First-principles data

1. Al1 Mg2 Na1 S4 (I-42m): PET-MAD-S 1.6 (machine-learned potential) E_f -1.55 eV/atom
2. Cu1 Pt2 Ta1 (I4/mmm): r²SCAN electronic density of states near the Fermi level (within about 0.2 eV) 0.342 states/eV per atom, average vF 3.240 10⁵ m/s, Drude plasma energy ħω_p averaged over directions 2.735 eV, basal-plane Drude plasma energy ħω_p 2.577 eV, c-axis unscreened plasma energy 3.026 eV, direction-averaged ρλ 28.71 10⁻¹⁶ Ω m²
3. KTaO3 (Pm-3m), +2.4% shear strain between [110] and [001]: r²SCAN theoretical smallest direct gap 3.171 eV; vs experiment: unstrained KTaO3 (Pm-3m): smallest direct gap = 4.15 eV (295 K, spectroscopic ellipsometry)
4. MnP-type PdSi, (001)-plane biaxial strain: -3%, cell clamped out of plane: GGA-PBEsol (remark: without LO-TO splitting) top zone-centre optical mode 418 cm^-1
5. half-Heusler TiPdGe, (110) plane strained biaxially by +1.5%: PET-OMat-S (machine-learned potential) (remark: without LO-TO splitting) top zone-centre optical mode 239 cm^-1
6. antiperovskite Sr3SnO, (001) plane strained biaxially by -1.2%: MACE-MPA-0 (machine-learned potential) lowest zone-center optical phonon frequency (negative if imaginary) 76.99 cm^-1
7. Bi2 Br1 La1 O4 (P4/mmm), +0.8% strain applied along the [100] axis: r²SCAN (remark: without LO-TO splitting) top zone-centre optical mode 509 cm^-1
8. As2 Hf2 Se1 (P-3m1): AM05 (remark: without LO-TO splitting) top zone-centre optical mode 220 cm^-1
9. Fe2 Ga1 Ni2 (R-3m): HSE12s electronic density of states near the Fermi level (within about 0.2 eV) 0.381 states/eV per atom, spin polarisation near the Fermi level -50.12 %, maximum local spin moment 3.396 μB
10. In2 Te1 (Cmcm): PET-OMAD-S (machine-learned potential) volume 29.1 Å³/atom
11. Al5 Nb1 Ta1 Ti1 (P4/mmm): AM05 volume 16.0 Å³/atom
12. Mg1 Rh1 Y2 (P4/mmm): HSE (remark: doubtful) average vF 3.383 10⁵ m/s
13. Cd3 Se2 Te3 Zn2 (Imm2), (010) plane strained biaxially by +2%: DFT-LDA theoretical smallest direct gap 0.399 eV
14. Al1 As1 Ga1 N1 (Pmn21): vdW-DF-cx E_f -0.65 eV/atom
15. C1 Hf2 N2 Ti1 (Imm2): GGA-PBEsol bulk modulus 269 GPa
16. Ba (Im-3m), -3% biaxial strain in the (001) plane: r²SCAN basal-plane ρe-ph at room temperature 26.69 μΩ cm, 300 K lattice-scattering resistivity along c 24.94 μΩ cm, EPC constant λ 0.236, electron mean free path (EMFP) at room temperature 12.70 nm; vs experiment: unstrained Ba (Im-3m): resistivity = 33.2 μΩ cm (polycrystal, 293 K, handbook value)
17. Se2 Sn1 Zn1 (P63mc): rVV10 single-crystal elastic constant C13 12.65 GPa, single-crystal elastic constant C33 36.08 GPa, single-crystal elastic constant C44 5.05 GPa, polycrystalline Poisson's ratio ν (Hill average) 0.320
18. Ag1 Pt1 W1 (P4/nmm): HISS electronic density of states near the Fermi level (within about 0.2 eV) 0.321 states/eV per atom
19. Zr2N (R-3m): HISS lowest zone-center optical phonon frequency (negative if imaginary) 166.9 cm^-1
20. Mg1 O6 Zn5 (P-3m1), +0.5% strain applied along the [0001] axis: r²SCAN average lateral strain -0.133 %
21. BaSrAgZn (R3m): DFT-LDA (remark: doubtful) average vF 4.416 10⁵ m/s
22. Ba4SeS2Te (Pmmm), +1.5% uniaxial strain along [001], other dimensions held: r²SCAN ΔE vs. the undeformed cell 1.699 meV atom⁻¹, σ (uniaxial, tension positive) 0.971 GPa
23. C2 F6 S1 (P21/m), under 2 GPa pressure: r2SCAN+D3(BJ) lattice parameter a 5.362 angstrom, unit-cell parameter b 6.883 angstrom, cell length c 5.977 angstrom, crystallographic density Dx 2.629 g cm⁻³, ⟨dNN⟩ 1.439 angstrom, minimum distance from F to its nearest neighbors 1.347 angstrom
24. ordered Sn0.125Ge0.25Si0.625 (R3m): optPBE-vdW E_f 0.09 eV/atom
25. As2 Ca2 Zn1 (Cmc21): r²SCAN εs 16.5
26. Cd1 Mg2 Se2 Te1 (Cc): SevenNet-0 (machine-learned potential) bulk modulus 40 GPa
27. Al1 La1 O3 (Imma): r2SCAN+D3(BJ)-ATM theoretical energy gap 4.23 eV; vs experiment: Al1 La1 O3 (amorphous): band gap = 5.6 eV
28. In1 La1 S2 (Pmma): r²SCAN electronic density of states near the Fermi level (within about 0.2 eV) 0.326 states/eV per atom
29. Pb4 S1 Se2 Te1 (P4/mmm): r²SCAN E_f -0.61 eV/atom
30. La2Y2O4TeSe (Amm2): GGA-PBEsol E_f -3.07 eV/atom
31. Al5 W1 (R32), +3.6% strain applied along the [1-100] axis: SCAN electronic density of states near the Fermi level (within about 0.2 eV) 0.238 states/eV per atom
32. Hf5 Si1 (R32): r2SCAN+D3(BJ)-ATM volume 20.4 Å³/atom